crystal, space group, system, theory, remark, result, experiment
ordered BaCuP0.5As0.5, P-6m2, -3% (10-10) biaxial strain, SCAN+rVV10, -, density of electronic states g(E) within roughly 0.2 eV on either side of the Fermi level 0.079 states/eV per atom, -
Mn3Al2Si, Cmmm, -, r2SCAN+rVV10, -, density of electronic states g(E) within roughly 0.2 eV on either side of the Fermi level 0.416 states/eV per atom; spin polarization near E_F -33.54 %; largest on-site spin moment 2.637 μB, -
MnGa4, Im-3m, -, HSE06 hybrid DFT, not the ground state, density of electronic states g(E) within roughly 0.2 eV on either side of the Fermi level 0.223 states/eV per atom; spin polarization near E_F 64.46 %; largest on-site spin moment 1.589 μB, "ordered moment = 0.8 μB (for Mn, at 1.5 K, by neutron powder diffraction, on a polycrystal)"
In2NBi, P3m1, -, r2SCAN meta-GGA, -, density of electronic states g(E) within roughly 0.2 eV on either side of the Fermi level 0.337 states/eV per atom, -